Computed values

r2SCAN run on cubic perovskite cesium lead chloride finished: formation energy = -1.76 eV per atom
PBEsol run on cubic potassium tantalate (KTaO3) in Pm-3m finished: orientation-averaged shear modulus G = 129 GPa, polycrystalline elastic modulus E = 319 GPa, isotropic Poisson's ratio = 0.238, C11 = 454 GPa, C12 = 77.6 GPa, C13 = 77.6 GPa; vs measured: shear modulus = 124 GPa, Young's modulus = 316 GPa, Poisson's ratio = 0.27, C11 = 431 GPa (cubic, single crystal, 298 K), C12 = 103 GPa (cubic, single crystal, 298 K)
PBE+D3 run on kotoite-type nickel orthoborate (remark: D3 may have made this false) finished: total (electronic + ionic) dielectric constant = 10.1
HSE06+D3 run on monoclinic potassium lead chloride (KPb2Cl5) in P2_1/c (remark: it relaxed far from the starting structure; the highest of several in any direction) finished: zone-centre longitudinal optic mode frequency = 236 1/cm
r²SCAN+rVV10 run on fluorite ceria finished: calculated smallest valence-to-conduction band separation at the same k-point = 2.33 eV; vs measured: smallest direct gap = 3.27 eV (cubic fluorite, powder, UV-vis absorption)
LAK run on GdC2 in I4/mmm finished: formation energy = -0.19 eV per atom; vs measured: formation enthalpy = -25 kcal/mol (298 K)
rVV10 run on MgAgAs-type ErPdSb finished: unit-cell edge length a = 6.615 angstrom; vs measured: a = 6.472 Å (single crystal, single-crystal X-ray diffraction)
r²SCAN+rVV10 run on Nd3Te4 in I-43d finished: average volume per atom = 30.6 Å³ per atom; vs measured: volume = 29.95 Å³/atom (diffraction)
HSE06+D3 run on rhombohedral chromium(III) sulfate (Cr2(SO4)3) in R-3 (remark: D3 may have made this false) finished: calculated smallest valence-to-conduction band separation at the same k-point = 4.97 eV
HSE06+D3 run on tetragonal scheelite bismuth vanadate (remark: of the electrons alone, at long wavelengths) finished: index of refraction = 2.44, Δn = 0.171; vs measured: BiVO4 (phase not stated): refractive index = 2.45 (single crystal, at 670 nm, mean refractive index)
PBEsol run on CoPt3 in Pm-3m finished: C33 = 370 GPa, C44 = 134 GPa, C66 = 134 GPa; vs measured: C44 = 102 GPa (L12 ordered (Cu3Au type), single crystal, 300 K, inelastic neutron scattering)
r²SCAN+rVV10, harmonic run on SbSeI in Pnma finished: highest Γ-point phonon frequency including LO-TO splitting = 223 1/cm
revPBE+D3 run on orthoferrite ytterbium ferrite finished: total magnetic moment per atom = 0.74 μ_B/atom; vs measured: saturation moment per atom = 0.009 μB (orthoferrite, in a saturating field, weak ferromagnetic moment of canted antiferromagnet)
SCAN run on AlB2-type chromium diboride finished: longitudinal sound velocity = 9.74 km/s, transverse speed of sound = 6.15 km/s, θD = 1005 K; vs measured: Debye temperature = 726 K
r²SCAN0 run on Fe2P-type Pd2Ge finished: average volume per atom = 14.7 Å³ per atom
vdW-DF3-opt2 run on antifluorite magnesium plumbide finished: longitudinal sound velocity = 3.62 km/s, transverse speed of sound = 2.14 km/s, θD = 235 K; vs measured: Debye temperature = 275 K (from elastic constants, from measured elastic constants)
PBE+D3 run on wurtzite zinc sulfide (remark: of the electrons alone, at long wavelengths) finished: index of refraction = 2.42, Δn = 0.0262; vs measured: ZnS (phase not stated): refractive index = 2.356 (Ag-activated); ZnS (wurtzite, P63mc): size of the birefringence = 0.004 (single crystal, at 1400 nm)
rVV10 run on monoclinic Ni3Sn4 in C2/m finished: formation energy = -0.17 eV per atom; vs measured: formation enthalpy = -168 kJ/mol (solution calorimetry in liquid tin)
rev-vdW-DF2 run on NdPO4 in P21/c finished: formation energy = -3.13 eV per atom; vs measured: formation enthalpy = -1965 kJ/mol, or -3.394 eV/atom (monazite, powder, 298.15 K, high temperature drop solution calorimetry)
r²SCAN+rVV10, corrected for spin-orbit coupling run on cubic silicon tetraiodide (SiI4) in Pa-3 finished: formation energy = -0.39 eV per atom; vs measured: formation enthalpy = -189.5 kJ/mol (298 K)
PBE run on rutile magnesium fluoride in P4_2/mnm finished: unit-cell edge length a = 4.699 angstrom, c-axis length = 3.093 angstrom; vs measured: a = 4.623, c = 3.052 Å (tetragonal, 298 K)
PBE run on orthorhombic samarium aluminate finished: high-frequency dielectric constant ε∞ = 4.37
r2SCAN run on orthorhombic rubidium tetrachlorocuprate (Rb2CuCl4) in Cmce finished: bulk modulus B = 18 GPa
LDA run on orthorhombic BaHgS2 in Pmc2_1 finished: unit-cell edge length a = 4.151 angstrom, cell length b = 14.031 angstrom, c-axis length = 7.178 angstrom; vs measured: a = 4.217, b = 14.409, c = 7.335 Å (296 K, diffraction, on the paper's own axes)